DFT results

- lanthanum(III) molybdate (La$_2$Mo$_3$O$_{12}$) in C2/c, (11$\bar{2}$) facet: r2SCAN meta-GGA surface energy 0.5 J/m²
- YZrO3 in C2, interstitial Ag: the study of a defect (r²SCAN, against HSE06's band edges) defect's formation energy in mid-gap, under the growth that favours it 3.39 eV, interstitial's formation energy in mid-gap, from its element 3.33 eV
- strontium niobium oxide Sr$_2$NbO$_4$ in Cmce: r2SCAN meta-GGA volume 15 Å³ per atom
- calcium nickel oxide Ca$_2$Ni$_3$O$_8$ in C2/m: the filling of voids (a learned potential's choice of filling) Li atoms taken up per formula unit 1
- chalcopyrite AGSe: r²SCANh computed band gap 1.5 eV [observed: band gap 1.83 eV]
- zirconium monobromide (ZrBr) in R$\bar{3}$m, (0001) facet: r²SCAN+D4 surface energy 0.1 J/m²
- Bi2CuO4 in P4/ncc, neutral O vacancy: DFT (PBEsol) change of the net moment by a vacancy 0.26 μB
- ruthenium niobium oxide RuNbO$_4$ in I4$_1$md: r²SCAN+rVV10 volume 11 Å³ per atom
- mercury zinc tin antimonide HgZnSn$_2$Sb$_4$ in I$\bar{4}$, (100) facet: RPBE ionization potential 4.6 eV
- chromium(II,III) fluoride (Cr$_2$F$_5$) in C2/c: r²SCAN+U bulk modulus 48 GPa
- Na$_2$Ti$_2$Sb$_2$O in I4/mmm: r2SCAN meta-GGA computed band gap 0.0 eV
- magnesium titanium oxide Mg$_2$Ti$_4$O$_9$ in P$\bar{3}$c1: r2SCAN meta-GGA (remark: the magnetic order is undecided) largest atomic moment 0.36 μB, magnetisation 0.15 T, size of the spin polarisation at Fermi level 99 %, lead of parallel spins over the best other order 0.0 meV per magnetic atom
- As4Se4 in P21/c, (11-1) surface: r²SCAN+rVV10 surface energy 0.2 J/m²
- FeB4 in Pnnm, (101) surface: r²SCAN+rVV10 work function 4.9 eV
- lithium nickel antimonide Li$_2$Ni$_3$Sb$_2$ in R3m: r²SCAN+rVV10 energy of formation -0.4 eV per atom
- strontium titanium oxide Sr$_2$Ti$_3$O$_8$ in C2/m: r²SCAN (on a learned potential's structures, which DFT didn't relax again where its forces were small, with any size correction from that potential's own relaxations) migration barrier for interstitial H in all three directions 0.782 eV
- Ir-Cu-Ga compound IrCuGa$_2$ in Fm$\bar{3}$m: r2SCAN meta-GGA energy of formation -0.2 eV per atom
- arsenic dioxide (AsO$_2$) in Pnma, scheme: MBD-FI, parts: layers: HSE06+TS (on r²SCAN+D4's structures) exfoliation energy in HSE06+TS 49.7 meV/Å²
- Mn-Zn compound Mn$_3$Zn$_5$ in Cmmm: r²SCAN+rVV10 volume 14 Å³ per atom
- Co-Cu compound Co$_{14}$Cu in P4$_2$/mnm, (001) facet: r2SCAN meta-GGA work function 4.5 eV
- LaBiS3 in Pnma, neutral S vacancy, S-rich: r²SCAN+rVV10 defect formation energy 2.6 eV
- Al2Te3 in Pmmn: optB86b-vdW density 4.43 g/cm³, energy above competing phases 15 meV/atom [observed: Al2Te3 (hexagonal): density 4.5 g/cm³ (298 K)]
- RuSeS in P2$_1$3: HSE06+D3 energy of formation -0.8 eV per atom
- Rh3UB in Pm-3m, No. 221: r2SCAN meta-GGA density 12.44 g/cm³, energy above competing phases 12 meV/atom, cohesive energy 6.28 eV/atom, states at Fermi level 0.77 per eV per atom